Simulation summary

Within a learned potential, on a structure that the potential relaxed and DFT didn't, GaFeCoO4 [Cmc21] is found to have a V_MLIP (MLIP-relaxed geometry, not DFT-relaxed) of 10.53 Å^3/atom, a MLIP formation energy (MLIP-relaxed structure, no DFT relaxation) of -1.774 eV per atom and a ML-potential decomposition energy (negative if stable, structure relaxed by the potential and not by DFT) of 61 meV per atom.
Within r²SCAN, KLaC2O6 [I-42d] is found to have a ρ_calc of 2.87 g/cm3, a ΔE vs. competing phases of 75 meV per atom and a cohesive energy Ec of 5.94 eV per atom.
Within r²SCAN, RuPSe [P21/c] is found to have a ρ_calc of 7.04 g/cm3 and a cohesive energy Ec of 4.77 eV per atom. In experiments on RuPSe (P21/c), the density is 7.14 g/cm³ (arsenopyrite type, 298 K, X-ray density).
Co2AcAs2 [I4/mmm] was studied in r²SCAN, where its formation energy from the elements equals -0.70 eV per atom.
Within r2SCAN+U, Mn3Cs4F12 [P2/m] is found to have a volume of 19.3 Å^3/atom.
Within HSE06, AuAgBr2 [C2/m] is found to have a calculated bandgap energy of 2.47 eV.
Within r²SCAN, potassium strontium vanadate [Pnma] is found to have a net magnetic moment μ of 0.00 Bohr magnetons per atom.
Within PBEsol+DMFT at 600 K, thallium cobalt trichloride [P63/mmc] (double counting: following, kelvin: 600) is found to have a magnetic-ion contribution to the states at the poorer edge of that gap of 91 %.
chalcopyrite CaGeN2 was studied in GGA-PBE, where its volume equals 13.6 Å^3/atom.
Within r2SCAN+U, CoBF5 [C2/c] is found to have a ρ_calc of 3.06 g/cm3 and a ΔE vs. competing phases of -19 meV per atom.
Within r²SCAN, NbMnO4 [I-4m2] is found to have a formation energy from the elements of -2.34 eV per atom.
Within HSE06, Ba(OH)2·H2O [Pmc21] is found to have a calculated bandgap energy of 6.11 eV.
Within GGA-PBE, MnKI3 [Pnma] is found to have a volume of 37.2 Å^3/atom.
Within r²SCAN, SrI2 [Fm-3m] is found to have a calculated bandgap energy of 3.60 eV.
Within GGA-PBE, Al2Cs2S3Br2 [P-1] is found to have a net magnetic moment μ of 0.00 Bohr magnetons per atom.
BiBaKCl6 [P-31c] was studied in a fit to the RPA's screening (on r2SCAN's bands), where its range-separation parameter μ equals 1.18 Å⁻¹.
trippkeite copper(II) metaarsenite was studied in a test of r2SCAN's magnetic order (no splitting calculated), where its mean AM spin splitting at the HSE06 level equals 0.000 eV.
Fe2PrSi2 [I4/mmm] was studied in r²SCAN (remark: 4f moments left out), where its net magnetic moment μ equals 1.02 Bohr magnetons per atom.
Within r²SCAN, Rb2SbBrCl4 [Cm] is found to have a high-frequency dielectric constant ε∞ (r2SCAN) of 3.05.
Zn2SrAs2 [P-3m1] was studied in GGA-PBE, where its calculated Eg^dir equals 0.25 eV.
Within r2SCAN+U, at 300 K with vibrations, NiHfCl6 [R-3] is found to have a finite-temperature volume V at 300 K (r²SCAN+U, vibrations included) of 23.44 Å^3/atom.
Within r²SCAN, Cr2VH5 [P63/mmc] is found to have a net magnetic moment μ of 0.00 Bohr magnetons per atom.
L21 InTiCu2 was studied in r²SCAN, where its volume equals 14.9 Å^3/atom. In experiments on InTiCu2 (Fm-3m), the volume is 15.05 Å³/atom (diffraction).
Within r²SCAN, Zr2Li2As3 [R-3m] (spin-unpolarized) is found to have a formation energy from the elements of -1.11 eV per atom.
Ag3I2Br [Pmmm] was studied in r2SCAN+rVV10, where its ρ_calc equals 6.86 g/cm3, its ΔE vs. competing phases equals 14 meV per atom and its cohesive energy Ec equals 2.63 eV per atom.
Within GGA-PBE, Pb2TeS [R-3m] is found to have a volume of 31.0 Å^3/atom.
Within r²SCAN, Ni15Co2Y2 [P63/mmc] is found to have a volume of 12.3 Å^3/atom.
CrCsO2 [Pnma] was studied in r²SCAN, where its volume equals 18.8 Å^3/atom.
Within r²SCAN, CoZrGe [Pnma] is found to have a ρ_calc of 7.90 g/cm3, a ΔE vs. competing phases of -54 meV per atom, a cohesive energy Ec of 5.45 eV per atom and a DOS at the Fermi level of 0.64 per eV per atom.
W2MnB2 [P4/mbm] was studied in r²SCAN, where its formation energy from the elements equals -0.43 eV per atom.
Within r2SCAN+rVV10, Be3CsSeI5 [C2] is found to have a ρ_calc of 4.38 g/cm3, a ΔE vs. competing phases of 41 meV per atom and a cohesive energy Ec of 3.16 eV per atom.
CrBeO3H [P-3m1] was studied in HSE06, where its calculated Eg^dir equals 4.21 eV.